When unstrained Sb (A7 (Sb-I), R-3m) is measured, the highest zone-centre phonon is 149.8 cm⁻¹ (300 K, Raman spectroscopy). We ran PBE on rhombohedral Sb (+2% (0001) biaxial strain) (remark: without LO-TO splitting) and found that its highest phonon wavenumber at q = 0 (without LO–TO splitting) is 137 cm⁻¹.
When Co2 Hf1 Pt1 Si4 (space group #6) is calculated with SevenNet-0 (machine-learned potential) (remark: without LO-TO splitting), the highest phonon wavenumber at q = 0 (without LO–TO splitting) is 410 cm⁻¹.
When B1 In1 N1 P1 (space group #156) is calculated with LDA (remark: without LO-TO splitting), the highest phonon wavenumber at q = 0 (without LO–TO splitting) is 1039 cm⁻¹.
We ran PET-OMAD-S (machine-learned potential) on VNbCO (space group R3m) (remark: without LO-TO splitting) and found that its highest phonon wavenumber at q = 0 (without LO–TO splitting) is 740 cm⁻¹.
We ran SevenNet-l3i5 (machine-learned potential) on Cd2 O6 Si1 Ti1 (space group #123) (remark: without LO-TO splitting) and found that its highest phonon wavenumber at q = 0 (without LO–TO splitting) is 872 cm⁻¹.
We ran PET-OMat-S (machine-learned potential) on Al2 B2 Mo1 (space group #44) (remark: without LO-TO splitting) and found that its highest phonon wavenumber at q = 0 (without LO–TO splitting) is 842 cm⁻¹.
We ran PBEsol on Mo1 N2 Zr1 (space group #123) (remark: without LO-TO splitting) and found that its highest phonon wavenumber at q = 0 (without LO–TO splitting) is 518 cm⁻¹.
We ran GFN1-xTB (tight binding) on Si3 Sn1 (space group #160) (same cell size and shape as GeSi3) (remark: without LO-TO splitting) and found that its highest phonon wavenumber at q = 0 (without LO–TO splitting) is 512 cm⁻¹.
We ran LDA on As1 Ga3 P2 (space group #156) (uniaxial [0001] strain of +0.75%) (remark: without LO-TO splitting) and found that its highest phonon wavenumber at q = 0 (without LO–TO splitting) is 369 cm⁻¹.
When Tl2LiBiCl6 (space group P4/mmm) (on the lattice of Cs2LiBiCl6) is calculated with PET-OMat-S (machine-learned potential) (remark: without LO-TO splitting), the highest phonon wavenumber at q = 0 (without LO–TO splitting) is 229 cm⁻¹.
When Bi2 Ga1 In1 (space group #115) is calculated with PET-MAD-S 1.6 (machine-learned potential) (remark: without LO-TO splitting), the highest phonon wavenumber at q = 0 (without LO–TO splitting) is 178 cm⁻¹.
Experimentally, Mg1 N2 Si1 (wurtzite-derived orthorhombic, Pna21) has a highest zone-centre phonon of 1026 cm⁻¹ (powder, Raman). When Mg1 N2 Si1 (space group #160) is calculated with SevenNet-0 (machine-learned potential) (remark: without LO-TO splitting), the highest phonon wavenumber at q = 0 (without LO–TO splitting) is 1069 cm⁻¹.
We ran PET-MAD-S 1.6 (machine-learned potential) on Ge1 Pb2 Sn1 (space group #25) (remark: without LO-TO splitting) and found that its highest phonon wavenumber at q = 0 (without LO–TO splitting) is 200 cm⁻¹.
We ran PET-OMat-S (machine-learned potential) on ScInN2 (space group P3m1) (remark: without LO-TO splitting) and found that its highest phonon wavenumber at q = 0 (without LO–TO splitting) is 556 cm⁻¹.
We ran PBEsol on a freestanding sheet of Re1 Te2 (remark: without LO-TO splitting) and found that its highest phonon wavenumber at q = 0 (without LO–TO splitting) is 230 cm⁻¹.
We ran MACE-MPA-0 (machine-learned potential) on a freestanding sheet of Ga2 Se1 Te1 (under an in-plane biaxial strain of +1%) (remark: without LO-TO splitting) and found that its highest phonon wavenumber at q = 0 (without LO–TO splitting) is 257 cm⁻¹.